In experiments on CaCO3 (R-3c), a = 4.98, c = 17.02 Å (calcite). DFT-PBEsol predicts that calcite CaCO3 in R-3c has a lattice constant a of 5.000 Å and a lattice constant c of 16.89 Å.

DFT-PBE predicts that Sb substituting for Mg in MgSn2O3 in P21/m (1 in 4) has a lattice constant a of 6.333 Å, a lattice constant b of 3.822 Å, a lattice constant c of 9.163 Å, a mean distance from the doped site to its 4 nearest neighbours of 2.124 Å and a change in volume per atom of -3.304 %.

DFT-PBE predicts that a neutral Mg vacancy defect (site 3 of 3) in Mg<sub>6</sub>CdZnO<sub>8</sub> in P4/mmm, #123 (32 atoms per supercell, pure elements as reference) has a formation energy of 7.04 eV.

PBEsol+D3 predicts that the (1 0 0) surface of Ag<sub>2</sub>AlGaAs<sub>2</sub>I<sub>2</sub> in C2, #5 (15.3 Å thick film) has an ionization energy of 4.76 eV.

r2SCAN+D3(BJ) gives Al substituting for Ti in 1T-TiS2 in P-3m1 (1 in 9) a density of states within about 0.4 eV of the Fermi level of 0.147 states/eV per atom.

When InN (P63mc) is measured, the band gap is 0.7 eV (photoluminescence). DFT-r2SCAN predicts that w-InN has a calculated smallest direct gap of 0.187 eV.

DFT-PBE predicts that the neutral Y self-interstitial in LaYNb<sub>2</sub>O<sub>8</sub> in C2, #5 (24-atom simulation cell) (remark: doubtful) has a net spin moment of the cell of 0.004 μB and a largest spin moment on one atom of 0.001 μB.

DFT-PBE predicts that a neutral interstitial H atom in delafossite AgInO<sub>2</sub> in R-3m, #166 (28 atoms per supercell, pure elements as reference) has a formation energy of 0.35 eV.

vdW-DF-cx predicts that substitutional Cl on the N site (site 5 of 5) in ordered Ta<sub>0.2</sub>Nb<sub>0.8</sub>N in Amm2, #38 (20% Cl-doped) has a density of states within about 0.4 eV of the Fermi level of 0.309 states/eV per atom.

DFT-PBEsol predicts that the (11-20) surface of InAl<sub>2</sub>P<sub>3</sub> in P3m1, #156 (4.0 Å thick film) has an ionization energy of 5.84 eV.

MACE-MPA-0 (machine-learned potential) predicts that a neutral Se vacancy defect in Bi<sub>2</sub>O<sub>2</sub>Se in I4/mmm, #139 (25 atoms per supercell, pure elements as reference) has a formation energy of 1.58 eV.

DFT-PBE gives neutral antisite Ta on the Lu sublattice (site 1 of 2) in Lu<sub>2</sub>TaNbO<sub>8</sub> in P2, #3 (24-atom simulation cell) a net spin moment of the cell of 1.999 μB and a largest spin moment on one atom of 0.520 μB.

DFT (LDA) gives the (010) surface of Bi2Sb2Se3Te3 in Cm (6.3 Å film) an ionization energy of 4.96 eV.

DFT-PBEsol gives Cd substituting for Ga (site 1 of 3) in In2Ga3AlAs6 in Pm (1 in 6) a lattice constant a of 7.103 Å, a lattice constant b of 4.135 Å, a lattice constant c of 10.18 Å, a mean distance from the doped site to its 4 nearest neighbours of 2.572 Å and a change in volume per atom of 1.305 %.

DFT-PBE gives neutral antisite Al on the Sc sublattice (site 3 of 3) in ordered Sc<sub>0.875</sub>Al<sub>0.125</sub>N in Cmmm, #65 (32 atoms per supercell, pure elements as reference) (remark: doubtful: it includes the strain energy of another functional's geometry) a formation energy of 1.94 eV.

DFT (LDA) gives Cs2LiGaH5F in Cm a formation energy of -0.79 eV/atom.

PET-OMAD-S (machine-learned potential) predicts that PdPtTe<sub>2</sub> in P-3m1, #164 has a volume of 21.4 Å³/atom.

DFT-PBEsol gives the (1 1 0) surface of CrB<sub>4</sub> in Immm, #71 (7.3 Å thick film) (remark: doubtful) a work function of 5.30 eV.

DFT-PBEsol gives the (1 0 0) surface of ordered Sn<sub>0.5</sub>Ge<sub>0.5</sub> in Pmma, #51 (6.5-Å-thick slab passivated with hydrogen) a surface energy relative to the bulk and H2 molecules of 0.361 J/m².

vdW-DF gives In<sub>3</sub>GaAlPAs<sub>4</sub> in Cm, #8 (remark: doubtful: it includes the strain energy of another functional's geometry) an energy of mixing from Ga4AlPAs4 and In4AlPAs4 in the Imm2 structure of 5.146 meV/atom.

DFT-PBEsol predicts that the (11-20) surface of HfTa in R-3m, #166 (10.6 Å thick film) has a calculated band gap of 0.00 eV.

PBE+D3 predicts that a neutral Ga vacancy (site 1 of 2) in InGa2AlSe6 in R3 (30-atom cell) (remark: doubtful) has a density of states within about 0.4 eV of the Fermi level of 0.416 states/eV per atom.

DFT-HSE06 gives a neutral Ge vacancy (site 2 of 3) in Ge3Si3N8 in Pm (28-atom cell) a calculated widest gap near the Fermi level of 1.887 eV, a calculated gap between filled and empty levels of 1.596 eV, a net spin moment of the cell of 4 μB and a largest spin moment on one atom of 0.650 μB.

DFT-r2SCAN gives the (11-20) surface of HfZrCN in R3m, #160 (9.7 Å thick film) (remark: doubtful: it includes the strain energy of another functional's geometry) a surface energy of 3.35 J/m2.

rev-vdW-DF2 gives the (11-20) surface of CaHfNP in R3m (7.0 Å film) an electron affinity of 3.17 eV.

In the lab, bulk ZnP2 (P43212) shows a band gap of 2.1 eV (single crystal, indirect gap). DFT-PBEsol gives the (001) surface of alpha-ZnP2 in P43212 (13.8 Å film) a calculated band gap of 1.42 eV.

Experiment gives ZrTiO4 (alloy, Pbcn) a band gap of 3.65 eV (diffuse reflectance at room temperature). GW (G₀W₀@PBEsol) predicts that ZrTiO4 in I41/a has a calculated band gap of 4.98 eV.

DFT (LDA) predicts that Cs2SnBr5Cl in I4mm has a mean electron effective mass of 0.27 m_e.

SevenNet-0+D3(BJ) (machine-learned potential) predicts that the (11-20) surface of ScInAlN3 in P3m1 (9.4 Å film) has a surface energy of 2.01 J/m2.

MS2 predicts that the (1 1 0) surface of zincblende SnC (7.2-Å-thick slab passivated with hydrogen) has an ionization energy of 4.72 eV.

DFT-PBE predicts that the (1 1 0) surface of c-BN (11.5 Å thick film) has an ionization energy of 6.68 eV.

DFT-PBE gives the (11-20) surface of MnTiAsSb in P3m1, #156 (7.5 Å thick film) a density of states within about 0.2 eV of the Fermi level of 0.711 states/eV per atom, a spin polarisation near the Fermi level of 6.45 % and a largest spin moment on one atom of 3.514 μB.